Simulation summary

* Mg3HgTe4 (I-42m), temperature: 300, mass of: Hg, mass: 24.3: Boltzmann equation in r2SCAN+rVV10, with Hg's mass set to 24.3 average lattice thermal conductivity at 300 K (BTE, r2SCAN) with the atomic mass of one element changed 5.35 W/m-K, lattice thermal conductivity along the most conductive direction at 300 K (BTE, r2SCAN, atomic mass of one element changed) 5.41 W/m-K, smallest principal component of the lattice thermal conductivity tensor at 300 K from the Boltzmann transport equation with r²SCAN and a modified mass for one element 5.32 W/m-K, ratio of κph along the most conductive direction to that along the least conductive at 300 K with one element assigned a different mass (Boltzmann transport, r²SCAN meta-GGA) 1.02, orientationally averaged lattice thermal conductivity κl at 300 K with monoisotopic elements and mass substitution on one species (Peierls–Boltzmann equation, r2SCAN) 5.44 W/m-K, average phonon linewidth-to-frequency ratio at 300 K from the r2SCAN Boltzmann transport equation with the mass of one element modified 2.37 %
* Zn2BeO3 (Imm2): Boltzmann equation in r2SCAN+rVV10 proportion of κL due to wave-like phonon tunnelling at 300 K (Boltzmann equation, r2SCAN) 0.71 %, κL,max/κL,min at 300 K (r2SCAN, BTE) 1.21, lowest principal lattice thermal conductivity at 300 K from the phonon Boltzmann equation with r2SCAN force constants 22.34 W/m-K, average phonon linewidth-to-frequency ratio at 300 K from the Boltzmann transport equation with r2SCAN 0.94 %, r²SCAN+rVV10 κl,avg at T = 300 K 24.1 W/m-K
* C2 Ge1 V3 (No. 194), (101̄0) surface plane: DFT (r2SCAN) electron work function 4.07 eV
* S4 Sn1 Zn2 (No. 121): DFT (r2SCAN) theoretical density 3.97 g/cc, energy above the convex hull of competing phases 42 meV/atom
* barium orthotitanate (No. 14): DFT (r2SCAN) volume 17.8 Å³/atom; vs measured: volume 17.61 Å³/atom (diffraction)
* CuPt-ordered Ga₀.₅Al₀.₅As: HSE06+D3, of the electrons alone, at long wavelengths linear birefringence 0.008, RI 3.033
* Bi3 O7 Sb1 (No. 2): hybrid DFT (HSE06) calculated smallest valence-to-conduction band separation at the same k-point 3.73 eV, theoretical density 8.61 g/cc, energy above the convex hull of competing phases -12 meV/atom; vs measured: band gap 2.71 eV (powder, UV-vis diffuse reflectance)
* O1 Sc5 (No. 15), (110) surface plane: DFT (r2SCAN) electron work function 3.50 eV
* yttrium gallium garnet (No. 230): hybrid DFT (HSE06) static dielectric constant ε0 12.7; vs measured: static permittivity 11.56 (microwave dielectric ceramic)
* Nd6RuO12 (R-3): DFT (r2SCAN) theoretical density 6.70 g/cc, energy above the convex hull of competing phases 34 meV/atom
* Hf2 O6 Ti1 (No. 136): hybrid DFT (HSE06) calculated band gap Eg 4.35 eV
* Ti3Ge (I-4): G0W0 from r2SCAN excited-electron lifetime at 2 eV from one-shot GW 3.9 fs, λ_IMFP of electrons at an energy of 2 eV (G0W0) 0.3 nm, λ_IMFP of electrons at an energy of 5 eV (G0W0) 0.2 nm, G0W0 quasiparticle lifetime of holes 2 eV below the Fermi level 3.2 fs, inelastic mean free path (IMFP) of 2 eV holes from G₀W₀ 0.4 nm
* I1 P5 Sr8 (No. 82): hybrid DFT (HSE06) calculated band gap Eg 2.39 eV
* Ni1 O4 V1 (No. 15): r2SCAN+U theoretical density 4.30 g/cc, energy above the convex hull of competing phases 122 meV/atom
* Sb1 Te2 (No. 164): r2SCAN+rVV10 transport spin polarization (negative if minority spins dominate) 0.00 %, square root of the Fermi-surface average of v_F² 6.37 10⁵ m/s, ħω_p (minimum over directions) 4.87 eV, resistivity scaling figure of merit ρ0 × λ 14.7 10⁻¹⁶ Ω m², best-axis resistivity scaling figure of merit ρ0 × λ 13.4 10⁻¹⁶ Ω m², ρλ along the worst axis 15.4 10⁻¹⁶ Ω m²
* Ba1 Pd1 Sb2 (No. 63): DFT (r2SCAN) highest zone-centre vibrational wavenumber excluding the longitudinal-optical (LO) shift 158 cm-1, lowest optical phonon frequency 44 cm-1, in-phase vibration frequency of Ba and its periodic replicas 79.3 cm-1
* La1 Mg3 Si8 (No. 115): DFT (r2SCAN) volume 20.0 Å³/atom
* Ga9 Ni2 Tb3 (No. 71): DFT (r2SCAN) (remark: 4f levels left out) calculated band gap Eg 0.00 eV
* B2 RhZn: DFT (r2SCAN) electrical resistivity of a square nanowire 8 nm wide at 300 K (r2SCAN, with any SOC correction) 15.2 micro-ohm cm, Drude relaxation time at 300 K (r2SCAN, with any spin-orbit correction) 19.6 fs, ρph(77 K) from Ziman's formula (r2SCAN, with any SOC correction) 0.84 micro-ohm cm, bare plasma frequency from the r2SCAN functional, after any correction for spin-orbit effects 7.30 eV, (1/ρ)(dρ/dT) of the phonon-limited resistivity at 300 K in r2SCAN with any SOC correction 0.354 % per K, resistivity anisotropy ρ_max/ρ_min (r2SCAN, with any spin-orbit correction) 1.00
* Pt1 Sc1 Si1 (No. 62), (201) surface plane: DFT (r2SCAN) surface energy γ 1.69 J m⁻²
* O18 Ti11 (No. 1), (011̄) surface plane: DFT (r2SCAN) surface energy γ 1.29 J m⁻²
* Ca3Si2O7 (Ima2), (100) surface: DFT (r2SCAN) surface energy γ 2.84 J m⁻²
* Ba2 Ga3 Sn1 (No. 69): DFT (r2SCAN) formation energy -0.65 eV atom⁻¹
* Hf1 Mo1 Nb2 (No. 225): DFT (r2SCAN) magnetic moment per atom 0.00 μ_B/atom